Computed values

In experiments on BN (hexagonal (layered), P63/mmc), the smallest direct gap is 6.42 eV (film, 300 K, photocurrent excitation spectroscopy). According to rSCAN, h-BN [P6_3/mmc] (+0.75% shear strain between [11-20] and [1-100]) has a calculated minimum vertical band gap of 4.080 eV.